First-principles data

crystal & symmetry & method & result & measured \\
\hline
Na2B12H12 & P21/c & HSE & calculated minimum direct band gap 6.83 eV & - \\
GeV3O9 & P4/ncc & r2SCAN+U & calculated minimum direct band gap 1.41 eV & - \\
Ba₂SnSe₃F₂ & No. 62 & HSE & calculated minimum direct band gap 2.78 eV & - \\
MgCoAs₂O₇ & No. 14 & r2SCAN+U & calculated minimum direct band gap 3.12 eV & - \\
CeAg₈Te₆ & No. 148 & r2SCAN+rVV10 & calculated minimum direct band gap 0.44 eV & - \\
NaCuS2 & Pnnm & HSE & calculated minimum direct band gap 1.89 eV & - \\
cubic Y2O3 & Ia-3 & HSE & calculated minimum direct band gap 5.68 eV & band gap = 5.6 eV (approximate) \\
Zr₂ON₂ & No. 12 & HSE & calculated minimum direct band gap 3.16 eV & - \\
ZnTe & - & HSE & calculated minimum direct band gap 2.24 eV; calculated band-gap energy (incl. SOC) 1.93 eV & band gap = 2.25 eV (zinc blende) \\
MgHfN₂ & No. 141 & HSE & calculated minimum direct band gap 1.78 eV; calculated band-gap energy (incl. SOC) 1.72 eV & - \\
Y₂Se₃ & No. 70 & HSE & calculated minimum direct band gap 2.19 eV & - \\
M'-YTaO₄ & No. 13 & HSE & calculated minimum direct band gap 6.12 eV & YTaO4 (C2/c): optical gap = 5.0 eV (single crystal, absorption edge from Tauc plots of polarized transmittance) \\
LiBC₄N₄ & No. 215 & HSE & calculated minimum direct band gap 8.12 eV & - \\
Mg₃WN₄ & No. 31 & HSE & calculated minimum direct band gap 4.98 eV; calculated band-gap energy (incl. SOC) 4.81 eV & - \\
Mg3HgS4 & P-43m & HSE & calculated minimum direct band gap 2.99 eV; calculated band-gap energy (incl. SOC) 2.95 eV & - \\
CsHPO₃F & No. 2 & HSE & calculated minimum direct band gap 7.16 eV & - \\
Bi₂ClF₅ & No. 11 & r2SCAN+rVV10 & calculated minimum direct band gap 4.77 eV & - \\
CuIn₃Sb₂Te₂ & No. 115 & HSE & calculated minimum direct band gap 0.56 eV & - \\
Y3NiAlTe7 & P63 & HSE & calculated minimum direct band gap 1.52 eV & - \\
PbGaO(BO₃) & No. 62 & r2SCANh & calculated minimum direct band gap 4.47 eV & - \\
K2S2O6 & P321 & HSE & calculated minimum direct band gap 7.01 eV & - \\
SrAl₂O₄ & No. 5 & HSE & calculated minimum direct band gap 6.05 eV & SrAl2O4 (P21): optical gap = 6.5 eV (onset of fundamental absorption in VUV spectra) \\
RaMn₂Sb₂ & No. 139 & HSE & calculated minimum direct band gap 1.27 eV & - \\
Mn₆SbO₁₂ & No. 2 & HSE & calculated minimum direct band gap 0.83 eV; ρ 5.46 g/cm3; energy above the convex hull of competing phases 96 meV per atom & - \\